Task: estimate the LAK result for CoGeRhSc (space group F-43m, no. 216) (external pressure of 15 GPa).
Answer: electronic density of states near the Fermi level (within about 0.2 eV) 0.276 states/eV per atom, mean carrier speed at the Fermi energy 5.266 10⁵ m/s, spin polarization near EF 85.60 % and largest on-site spin moment 1.264 μ_B

Task: estimate the r²SCAN result for chromium monoxide (space group P4_2/mmc, no. 131) (-2.4% equibiaxial strain in (001), other strain components zero).
Answer: electron band mass 0.84 mₑ

Q: What does GGA-PBEsol give for GaO6Y3 (space group Cmc2_1, no. 36) (+0.8% [100] uniaxial strain)?
A: The electron band mass is 0.46 mₑ.

Q: What does HSE give for tetraindium tritelluride (space group Pnnm, no. 58) (under biaxial strain of -3% in the (100) plane)?
A: The calculated bandgap is 0.32 eV.
Experiment gives unstrained In4Te3 (Pnnm) a band gap of 0.48 eV.

Task: estimate the OFR2 result for Au5Cu (space group P-62m, no. 189).
Answer: electronic density of states near the Fermi level (within about 0.2 eV) 0.304 states/eV per atom

Q: What does HSE06+D3 give for C14H8Se2 (space group Pbca)?
A: The lattice parameter along the a axis is 6.470 Å, the b-axis lattice constant is 9.151 Å, the cell length c is 19.25 Å, the density is 1.947 g cm⁻³, the average nearest-neighbor distance is 1.227 Å and the minimum distance from Se to its nearest neighbors is 1.867 Å.
Experiment gives C14H8Se2 (Pbca) a = 6.542, b = 9.1, c = 19.268 Å (293 K, diffraction, on the paper's own axes).

Task: estimate the TPSS result for LaPdGa (space group P-6m2).
Answer: atomic volume 22.5 Å³/atom

Task: estimate the GGA-PBEsol result for Cu7V (space group Fm-3m, no. 225).
Answer: bulk modulus B0 159 GPa

Q: What does r²SCAN give for AlPtV (space group P6_3/mmc, no. 194) (AFM stacking of FM (10-10) layers) (remark: doubtful)?
A: The magnetization M is 0.00 μ_B/atom.

Q: What does PBEsol+SOC give for ScFeC2 (space group Amm2) (on the lattice of ErFeC2)?
A: The magnetization M is 0.18 μ_B/atom.

Task: estimate the r2SCAN+rVV10 result for AgAlSe2 (space group Pna21) (remark: doubtful: it includes the strain energy of another functional's geometry).
Answer: formation energy from the elements -0.71 eV per atom

Task: estimate the OFR2 result for Mo2NbO6 (space group P4_2/mnm, no. 136).
Answer: electronic density of states near the Fermi level (within about 0.4 eV) 0.359 states/eV per atom

Q: What does GGA-PBEsol give for CrMn2Pd (space group Fm-3m) (on the lattice of CrMn2Ni) (remark: doubtful)?
A: The electronic density of states near the Fermi level (within about 0.2 eV) is 1.106 states/eV per atom, the mean carrier speed at the Fermi energy is 2.352 10⁵ m/s, the spin polarization near EF is -40.78 %, the C11 is 277.7 GPa, the C12 is 296.5 GPa and the C44 is 124.1 GPa.

Q: What does r²SCAN give for VPt (space group Pm-3m) (on the lattice of TiPt)?
A: The magnetization M is 1.41 μ_B/atom.

Q: What does GGA-PBEsol give for PdF2-type nickel difluoride?
A: The largest on-site spin moment is 1.694 μ_B.
In experiments on NiF2 (rutile, P42/mnm), the ordered moment is 1.99 μB (powder, for Ni, neutron diffraction).

Task: estimate the PBEsol+DMFT result for FeS4Ti2 (space group C2/m, no. 12) (external pressure of 2 GPa).
Answer: largest local d moment surviving at long times in the paramagnet 0.388 μ_B, instantaneous d-shell moment (maximum over sites) 1.610 μ_B and mass enhancement factor 1.333

Q: What does HSE give for CdS2Se3Zn4 (space group Imm2, no. 44) (-3% equibiaxial strain in (100), other strain components zero)?
A: The electron band mass is 0.16 mₑ.

Task: estimate the SCAN+rVV10 result for PS2 (space group P-3m1, no. 164) (lattice fixed to that of AsS2).
Answer: electronic density of states near the Fermi level (within about 0.2 eV) 0.459 states/eV per atom and mean carrier speed at the Fermi energy 5.442 10⁵ m/s

Q: What does LDA give for NbW6Al (space group R-3m)?
A: The atomic volume is 15.5 Å³/atom.

Q: What does GGA-PBEsol give for InPt2Y2 (space group P4/mbm, no. 127) (under biaxial strain of +3% in the (001) plane)?
A: The strain energy Es is 18.32 meV per atom and the half-trace of the in-plane stress tensor (compression negative) is 4.582 GPa.

Q: What does GGA-PBEsol give for FeIrZn4 (space group C2/m, no. 12)?
A: The density is 10.81 g cm⁻³, the average nearest-neighbor distance is 2.473 Å, the lattice parameter along the a axis is 8.902 Å, the b-axis lattice constant is 4.154 Å, the cell length c is 5.207 Å and the β angle of the conventional unit cell is 125.6 °.

Task: estimate the r²SCAN result for Pt2S4TaTe2 (space group C2/m, no. 12).
Answer: average distance from the Ta site to its 6 nearest neighbors 2.683 Å

Q: What does LDA give for Au6InAl (space group P4/mmm) (on the lattice of Pt6InAl)?
A: The electronic density of states near the Fermi level (within about 0.2 eV) is 0.298 states/eV per atom.

Task: estimate the HSE06+D3(BJ) result for FeNiSe (space group P-3m1).
Answer: magnetization M 1.33 μ_B/atom